Formula & Symmetry & Case & expt. & Theory & Remark & Result \\
\hline
Al₃InNPAs₂ & Amm2 & - & - & DFT-HSE06 & - & density of states within about 0.4 eV of the Fermi energy 0.097 states/eV per atom \\
CdHg2Zn2S5 & I-4m2 & - & - & DFT-PBEsol & - & compression modulus 67 GPa \\
Pb₄Cd₂Se₅S & C2/m & - & - & DFT-r2SCAN & doubtful & average high-frequency dielectric constant 13.83; directionally averaged long-wavelength refractive index 3.719 \\
GaY₂ScN₄ & Cm & - & - & DFT-HSE06 & - & calculated smallest valence-to-conduction band gap at the same k-point 2.339 eV \\
K₃GeSe₃ & C2/m & -3.6% biaxial strain in the (010) plane & - & DFT-r2SCAN & - & calculated smallest valence-to-conduction band gap at the same k-point 2.432 eV \\
Cd₃Zn₃S₂Te₄ & Cm & - & - & r2SCAN+D3(BJ) & - & calculated band gap 0.61 eV \\
ZrTiSnS₆ & P3m1 & - & - & HLE17 & - & calculated band gap 0.65 eV \\
YScZnAg & P4mm & - & - & PET-MAD-S 1.6 (machine-learned potential) & - & Hill-averaged shear modulus G_H 32.67 GPa; VRH-averaged elastic modulus E 84.95 GPa; c11 99.37 GPa; c12 57.40 GPa; c13 54.41 GPa; c33 106.2 GPa \\
Na₂HgSe₂ & I4/mmm & +1.6% biaxial strain in the (001) plane & - & DFT-PBEsol & - & average high-frequency dielectric constant 4.564; directionally averaged long-wavelength refractive index 2.136; min. optical phonon freq. at Γ (imag. as negative) -25.80 1/cm \\
Cs₂MgI₄ & I4/mmm & - & - & DFT-r2SCAN & - & electron band mass 0.47 m0 \\
CrIr₃ & Pm3̄m & +0.75% biaxial strain in the (110) plane & - & PET-OMat-S (machine-learned potential) & without LO-TO splitting & highest Γ-point phonon frequency 176 1/cm \\
orthorhombic CaTiO₃ & - & - & band gap = 3.56 eV (perovskite) & DD-RSH-CAM & - & calculated band gap 5.08 eV \\
LaZnAuAg & R3m & - & - & DFT-r2SCAN & - & basal-plane ρλ 9.566 10⁻¹⁶ Ω m²; ρλ along the c-axis 25.23 10⁻¹⁶ Ω m² \\
MgHgSe₂ & P4̄m2 & +2.4% biaxial strain in the (001) plane & - & WC & - & min. optical phonon freq. at Γ (imag. as negative) 39.33 1/cm \\
Ag7Cu & Fm-3m & on the lattice of Pt7Cu & - & DFT-PBEsol & - & λ_ep 0.109; electron MFP at 300 K 54.06 nm \\
Y3Zn2 & Cmmm & - & - & PET-OMAD-S (machine-learned potential) & - & enthalpy of formation -0.23 eV/atom \\
Mg₂LaPtGa & I4mm & - & - & mBEEF & doubtful: it includes the strain energy of another functional's geometry & enthalpy of formation -0.73 eV/atom \\
NbPd4 & I4/m & -1.5% biaxial strain in the (001) plane & - & DFT-PBEsol & - & density of states within about 0.2 eV of the Fermi energy 0.811 states/eV per atom; E(ε) − E(0) 5.064 meV per atom; average in-plane stress (tensile positive) -3.632 GPa \\
Pb4Hg2Se5Te & P-3m1 & - & - & DFT-r2SCAN & - & calculated density 8.600 g/cm³; average distance from each atom to its closest neighbor 3.026 Å; lattice parameter a 4.318 Å; cell length c 20.96 Å; Hg-site bond length averaged over the 6 nearest neighbours 2.992 Å \\
CsYIn₂Br₃Cl₃ & P1 & - & - & HISS & - & average volume per atom 39.1 Å3/atom \\
AgZn₂AlS₄ & I4̄2m & - & - & WC & - & electron band mass 0.18 m0 \\
FePt3 & P4/mmm & - & FePt3 (Pm-3m): ordered moment = 3.3 μB (for Fe, neutron diffraction) & DFT-HSE06 & - & density of states within about 0.4 eV of the Fermi energy 0.461 states/eV per atom; near-E_F spin polarization -4.42 %; maximum atom-resolved spin moment 3.916 μ_B \\
BaAlGaB₂O₇ & R3 & - & - & r2SCAN+D3(BJ) & doubtful & harmonic average of the effective mass of holes over crystal directions 5.682 m0 \\
Mg₂V₂O₇ & C2/m & - & - & DFT-HSE06 & - & calculated band gap 3.99 eV \\